Computed values

Compound; Symmetry; Case; Method; Remark; Result; observed
Hg4Cd2SeTe5; Cm, no. 8; -; PET-MAD-S 1.6 (machine-learned potential); -; V/N 34.4 Å^3/atom; -
Ti4Co2CuIn4; P2/m, no. 10; -; SevenNet-l3i5 (machine-learned potential); -; "G_Hill 30.52 GPa; aggregate Young's modulus Y (VRH) 82.38 GPa; isotropic Poisson ratio (VRH) 0.349; v_L (polycrystal) 4.288 km s⁻¹; transverse elastic wave velocity in the polycrystal 2.063 km s⁻¹; Θ_D (elastic) 265.9 K"; -
Mg2Ti4CN; P-3m1; -2% uniaxial strain along [0001]; PET-OMAD-S (machine-learned potential); -; "elastic strain energy 2.738 meV/atom; σ_uniaxial (tensile > 0) -3.089 GPa"; -
RbKNaSb; P63mc, no. 186; -; TASK; -; conduction-band effective mass 0.27 m_0; -
C6H5I2N; P212121, no. 19; under biaxial strain of -1% in the (010) plane; r2SCAN+D3(BJ); -; "lattice parameter a 4.345 angstrom; unit-cell parameter b 10.96 angstrom; c lattice constant 16.76 angstrom; ρ_calc 2.870 g cm⁻³; mean nearest-neighbour distance 1.279 angstrom; minimum first-shell coordination distance d_min of H 1.012 angstrom"; C6H5I2N (P212121): a = 4.387, b = 10.963, c = 16.978 Å (200 K, diffraction, on the paper's own axes)
Zr6CAs; R-3; -; r2SCAN+SOC; -; V/N 20.3 Å^3/atom; -
Ta3B4; Immm, no. 71; -; SCAN+rVV10; -; electronic density of states near the Fermi level (within about 0.2 eV) 0.253 states/eV per atom; -
TlNiScF6; P312, no. 149; -; DFT (PBEsol); -; "C44 12.05 GPa; maximum site-projected spin moment 1.687 Bohr magnetons; isotropic Poisson ratio (VRH) 0.346; v_L (polycrystal) 3.468 km s⁻¹; transverse elastic wave velocity in the polycrystal 1.684 km s⁻¹; Θ_D (elastic) 220.8 K"; -
L12 NbRu3; Pm-3m; +2.4% uniaxial strain along [110]; DFT (r2SCAN); -; "ρ_calc 11.20 g cm⁻³; mean nearest-neighbour distance 2.737 angstrom; minimum first-shell coordination distance d_min of Nb 2.737 angstrom; longest Nb bond length in the first coordination shell 2.806 angstrom; ⟨ε_⊥⟩ -0.708 %"; -
Co4AgNiAl2; Cmmm, no. 65; -; MACE-MPA-0 (machine-learned potential); -; ΔH_f -0.07 eV atom⁻¹; -
Sr2In; P-62m, no. 189; -; DFT (PBEsol); -; ΔH_f -0.31 eV atom⁻¹; -
CuInS2; P1, no. 1; -; DFT (PBEsol); doubtful: it relaxed to a cell whose proportions differ from the given one's by over 8%; ΔH_f -0.48 eV atom⁻¹; CuInS2 (I-42d): formation enthalpy = -221.7 kJ/mol